Calculated properties

Calculations on ringwoodite (magnesium orthosilicate) (+1.6% uniaxial strain along [001]) with PBEsol (remark: without LO-TO splitting) yield a top zone-centre optical mode of 804 cm^-1. When unstrained Mg2SiO4 (Fd-3m) is measured, the highest zone-centre phonon is 834 cm⁻¹ (Raman).